First-principles data

r2SCAN meta-GGA predicts that Mn2Rh3Ge (space group P6_3/mmc) (remark: not the ground state) has a bulk elastic modulus of 169 GPa.
PET-OMat-S (machine-learned potential) predicts that CsZn4P2As (space group P4/mmm) has a bulk elastic modulus of 39 GPa.
r2SCAN meta-GGA predicts that Sc4NiPd2Zn (space group R-3m) has a bulk elastic modulus of 109 GPa.
SevenNet-l3i5 (machine-learned potential) predicts that Lu2CuO4 (space group I4/mmm) has a bulk elastic modulus of 160 GPa.
PET-OMat-S (machine-learned potential) predicts that LaPd3Ge (space group Imma) has a bulk elastic modulus of 88 GPa.
SevenNet-l3i5+D3(BJ) (machine-learned potential) predicts that Nb3TeCl7 (space group P3m1) has a bulk elastic modulus of 21 GPa.
r2SCAN meta-GGA predicts that Nb2PtNiCu2Al2 (space group P-4m2) has a bulk elastic modulus of 187 GPa.
r2SCAN meta-GGA predicts that InAl3AsSb3 (space group Pmm2) has a bulk elastic modulus of 56 GPa.
r2SCAN meta-GGA gives Mn2NiSn3 (space group Cmmm) a bulk elastic modulus of 61 GPa.
MACE-MPA-0 (machine-learned potential) predicts that TiCr4Mo2 (space group R-3m) has a bulk elastic modulus of 234 GPa.
DFT (PBEsol) gives Pt2CuAl4 (space group I4/mmm) (on the lattice of Co2CuAl4) a bulk elastic modulus of 211 GPa.
EAM (force field) gives Al2Cu (space group I4/mmm) a bulk elastic modulus of 178 GPa. Experiment gives Al2Cu (I4/mcm) a bulk modulus of 113.4 GPa (4.2 K, ultrasonic pulse-echo).
r2SCAN+rVV10 predicts that NiOBr (space group Pmmn) has a bulk elastic modulus of 51 GPa.
DFT (PBEsol) gives ScTiTaO6 (space group P-31c) a bulk elastic modulus of 183 GPa.
HSE06 hybrid DFT gives SrLi2Ni (space group Cmcm) a bulk elastic modulus of 25 GPa.
HSE06 hybrid DFT predicts that Zr3VIn2C2 (space group P3m1) has a bulk elastic modulus of 132 GPa.